Calculated properties

* Au4 In1 Sb1 Sn2 (space group I4/mmm): PBEsol ΔEf -0.12 eV atom⁻¹
* Cs1 F6 Lu1 Zn1 (space group P312): PBEsol elastic stiffness c33 33.94 GPa, elastic stiffness c44 10.97 GPa, Poisson's ratio (Voigt–Reuss–Hill average) 0.331, longitudinal acoustic velocity (polycrystalline average) 3.228 km s⁻¹, polycrystalline shear wave velocity 1.623 km s⁻¹, Debye temperature (elastic) 201.3 K
* orthorhombic BaTiO3, +1.8% shear strain between [001] and [010]: WC electron effective mass 0.78 m0; vs lab value: unstrained BaTiO3 (P4mm): electron mass 6.5 m_e
* Ag1 Hg1 I1 S1 (space group Pmma): r²SCAN volume per atom 29.9 Å³ per atom; vs lab value: volume 29.06 Å³/atom (diffraction)
* Ir3PtAl4 (space group R-3m): PBEsol volume per atom 13.7 Å³ per atom
* C10H20MgO12 (space group P-1): optB88-vdW electron effective mass 2.08 m0
* Cd3 Cu2 Mn3 (space group Immm): TM electronic DOS in a window of about ±0.2 eV centered on the Fermi energy 0.574 states/eV per atom, spin polarisation in the vicinity of the Fermi level -46.65 %, maximum spin magnetic moment on a single atom 3.793 μ_B
* Ag1 Ca2 Mo1 O6 (space group C2/m): r²SCAN mean Ca-site bond distance (CN = 12) 2.857 Å
* SrPd5Ge2 (space group Immm), at 3 GPa: MACE-MPA-0 (machine-learned potential) volume per atom 17.9 Å³ per atom
* Nb1 S2 Se2 W1 (space group Pm): rev-vdW-DF2 electronic DOS in a window of about ±0.4 eV centered on the Fermi energy 0.399 states/eV per atom
* Bi3SbTe3 (space group P21/m): HSE06 crystal density 7.208 g/cm^3, average nearest-neighbor distance 2.956 Å, lattice parameter a 9.221 Å, lattice parameter b 4.420 Å, c 12.84 Å, cell angle beta (conventional cell) 95.03 °
* Al2 B2 Bi1 In1 Sb4 (space group Imm2): PBEsol volume per atom 25.1 Å³ per atom
* Ni4 Pd2 Pt1 (space group R3m), spins ferromagnetic: r²SCAN (remark: doubtful: it includes the strain energy of another functional's geometry) ΔEf 0.02 eV atom⁻¹
* C4O2S4 (space group P21/c): rVV10 volume per atom 16.5 Å³ per atom; vs lab value: volume 17.27 Å³/atom (293 K, diffraction)
* MgCdS2 (space group P3m1), -1% biaxial strain in the (10-10) plane: PBEsol volume per atom 23.5 Å³ per atom
* Al3 Au1 Ti4 (space group P4/mmm): PBEsol elastic stiffness c33 176.5 GPa, elastic stiffness c44 113.8 GPa, Poisson's ratio (Voigt–Reuss–Hill average) 0.281, longitudinal acoustic velocity (polycrystalline average) 5.936 km s⁻¹, polycrystalline shear wave velocity 3.278 km s⁻¹, Debye temperature (elastic) 432.8 K
* Ba2 O6 Tl1 V1 (space group R-3), on the lattice of Ba2TlNbO6: PBEsol elastic stiffness c33 167.2 GPa, elastic stiffness c44 36.04 GPa, Poisson's ratio (Voigt–Reuss–Hill average) 0.348, longitudinal acoustic velocity (polycrystalline average) 4.452 km s⁻¹, polycrystalline shear wave velocity 2.150 km s⁻¹, Debye temperature (elastic) 293.6 K
* Ag1 Ca1 S2 (space group P4/mmm): SevenNet-l3i5 (machine-learned potential) lowest optical phonon frequency at Γ (imaginary shown as negative) 64.89 cm^-1
* CsCl-type MnRh, spins up-up-down: PBEsol electronic DOS in a window of about ±0.4 eV centered on the Fermi energy 0.989 states/eV per atom, spin polarisation in the vicinity of the Fermi level 12.33 %, maximum spin magnetic moment on a single atom 3.401 μ_B, relative total energy (ferromagnetic start = 0) 4.169 meV per Mn atom; vs lab value: MnRh (tetragonal CuAu (L1_0) type, P4/mmm): ordered moment 2.3 μB (for Mn, 77 K, neutron diffraction)
* alpha-O (space group C2/m), +2% uniaxial strain along [010], other dimensions held: HISS (remark: doubtful: a reported test of magnetic order or of stability may not show what is said of it) total magnetic moment per atom 1.00 μB/atom
* Cr1 V1 (space group Imma): vdW-DF3-opt1 electronic DOS in a window of about ±0.2 eV centered on the Fermi energy 0.782 states/eV per atom, mean Fermi velocity ⟨vF⟩ 4.316 10⁵ m/s
* Hg1 Mg2 Se2 Te1 (space group Cm): PET-OMat-S (machine-learned potential) bulk modulus B 40 GPa
* C12H8AgN5O3 (space group C2), at 3 GPa: r2SCAN+D3(BJ) hole effective mass mh* harmonically averaged over directions 3.951 m0
* Cd1 F6 Mg1 Rb2 (space group Fm-3m): HSE06+BSE electron–hole binding energy of the lowest direct excitonic state 1.651 eV, RI at 589 nm (incl. excitons) 1.565
* CaCu5-type YCo5: r²SCAN total magnetic moment per atom 1.31 μB/atom; vs lab value: saturation moment per atom 1.35 μB
* Pt1 Ru1 (space group Pm-3m): MS2 electronic DOS in a window of about ±0.2 eV centered on the Fermi energy 1.325 states/eV per atom, mean Fermi velocity ⟨vF⟩ 4.259 10⁵ m/s
* Cr1 P1 (space group I41md): r²SCAN (remark: doubtful) c 10.62 Å
* Ag9 Ni1 Ta2 (space group P4/mmm): PBEsol+SOC (remark: doubtful: a missing or small moment may come from starting with too little spin, or none) maximum spin magnetic moment on a single atom 0.000 μ_B
* Mg1 Sc2 Se4 (space group P-42m): HSE06 calculated minimum direct band gap 3.261 eV; vs lab value: Mg1 Sc2 Se4 (Fd-3m): optical gap 2.3 eV (a weak edge, below a stronger one near 2.8 eV, at 295 K, from a Tauc plot of absorption, on a powder)
* HfTi2Zn2Al2 (space group C2/m), +1.5% biaxial strain in the (001) plane: PET-MAD-S 1.6 (machine-learned potential) energy relative to the unstrained structure 4.453 meV atom⁻¹, average in-plane stress (tensile positive) 2.925 GPa
* Co3 Hf2 Ni4 (space group C2/m): WC (remark: doubtful: it includes the strain energy of another functional's geometry) ΔEf -0.41 eV atom⁻¹
* Ag1 Mn1 Pd4 (space group P-1), on the lattice of MnPd4Cu: HSE12s calculated energy gap 0.00 eV